kesterite Cu2ZnGeSe4, at the r²SCAN equilibrium geometry; DD-RSH-CAM with spin-orbit coupling; computed minimum vertical gap between the valence and conduction bands: 1.34 eV [expt.: band gap = 1.38 eV (powder, diffuse reflectance)]
BaV2O6·H2O [P212121]; PBE0; incompressibility: 29 GPa